Calculated properties

W2Ta3 (Fmmm) by rVV10 => electronic density of states near the Fermi level (within about 0.2 eV) 0.855 states/eV per atom
trigonal Te (P3121), at 6 GPa by r2SCAN+D3(BJ) => volume 29.0 Å^3/atom; vs experimental value: Te (P3121) at ambient pressure: volume = 33.94 Å³/atom (diffraction)
rhombohedral Ni₄GeSi₃ (R3) by revPBE => electronic density of states near the Fermi level (within about 0.2 eV) 0.362 states/eV per atom
rhombohedral TaInO₂ (R3̄m), P = 10 GPa by DFT-PBE => electronic density of states near the Fermi level (within about 0.2 eV) 0.315 states/eV per atom, mean Fermi speed 6.977 10⁵ m/s
tetragonal Zr₂CS₂ (I4/mmm) by PBE+D3(BJ) => E_f -0.90 eV per atom
hexagonal AlSc₂P₃ (P6̄m2) by vdW-DF-cx => electronic density of states near the Fermi level (within about 0.2 eV) 0.184 states/eV per atom
Ti2NbCo8Cu (Pmm2), +1% biaxial strain in the (001) plane by DFT (r2SCAN) => electronic density of states near the Fermi level (within about 0.4 eV) 1.300 states/eV per atom, strain energy 2.589 meV per atom, ⟨σ∥⟩ (tension positive) 3.561 GPa
orthorhombic Al₃P₂As (Imm2), -1.5% uniaxial deformation along [001] by DFT (r2SCAN) => calculated E_gap 1.74 eV
cubic CrNa₄F₇ (F4̄3m) by PBE+U => volume 17.3 Å^3/atom
rhombohedral HfTiCN (R3m) by DFT-PBE => electronic density of states near the Fermi level (within about 0.2 eV) 0.294 states/eV per atom, mean Fermi speed 6.708 10⁵ m/s
monoclinic CdCa₅O₆ (Cm) by DFT-PBE (remark: doubtful: it includes the strain energy of another functional's geometry) => E_f -2.56 eV per atom
WNbTe₄, 2D sheet by DFT-PBEsol => mean nearest-neighbor separation 2.728 angstrom, separation of the outermost nuclei along the surface normal 3.833 angstrom, a 3.535 angstrom, lattice parameter b 6.127 angstrom, mean Te-site bond distance (CN = 3) 2.752 angstrom
Y2ScInN4 (P2/m) by DFT (r2SCAN) (remark: doubtful: it includes the strain energy of another functional's geometry) => E_f -1.51 eV per atom
InSc5N6 (P-3m1) by MACE-MPA-0 (machine-learned potential) => C44 115.8 GPa
In3Ga2As5 (I-4m2) by DFT-PBE => volume 27.2 Å^3/atom
monoclinic AgV₇O₁₂ (C2/m) by PBE+U => E_f -2.22 eV per atom
tetragonal AlSc₂N₃ (I4/mmm) by PET-OMat-S (machine-learned potential) => lowest Γ-point phonon frequency excluding acoustic modes (imaginary reported as negative) 42.32 cm-1
monoclinic V₂In₂O₃S₃ (C2), biaxially strained by +1.6% in the (001) plane by vdW-DF-C09 => electronic density of states near the Fermi level (within about 0.2 eV) 0.432 states/eV per atom, spin polarization near EF 83.44 %, maximum local spin moment 1.798 Bohr magnetons
trigonal Sn₂PdAu (P3̄1m), P = 4 GPa by DFT-PBEsol => volume change -3.333 %
rhombohedral ZrSi₄Ge₅ (R3m) by LAK (remark: doubtful: it includes the strain energy of another functional's geometry) => E_f 0.13 eV per atom
trigonal CuTi (P3m1) by EAM (force field) => lowest Γ-point phonon frequency excluding acoustic modes (imaginary reported as negative) 55.73 cm-1
cubic Fe₂MnMg₃ (Fd3̄m) by DFT-PBE => net spin moment 0.10 μ_B/atom
L12 Pt₃Mn, P = 6 GPa by SevenNet-l3i5 (machine-learned potential) => lowest Γ-point phonon frequency excluding acoustic modes (imaginary reported as negative) 113.2 cm-1
monoclinic VCr₃Li₂O₈ (C2/m) by PBE+U => net spin moment 0.21 μ_B/atom